BaSrHf2O6 (P4/mmm), pressure: 10 GPa; HSEsol; calculated lowest direct band-gap energy E_dir: 5.423 eV
SiO2 (Imma), biaxially strained by -0.8% in the (100) plane; r²SCAN (remark: without LO-TO splitting); highest optical phonon frequency at Γ: 1277 cm^-1; vs experiment: unstrained SiO2 (rutile (stishovite), P42/mnm): highest zone-centre phonon 967 cm⁻¹ (Raman scattering)
Mn3Co3AsP2 (P-6); PET-OMat-S (machine-learned potential); formation energy from the elements: -0.52 eV/atom
2H β-GaSe; PBE+D3(BJ); formation energy from the elements: -0.56 eV/atom; vs experiment: GaSe (phase not stated): formation enthalpy -0.82391 eV/atom (298 K)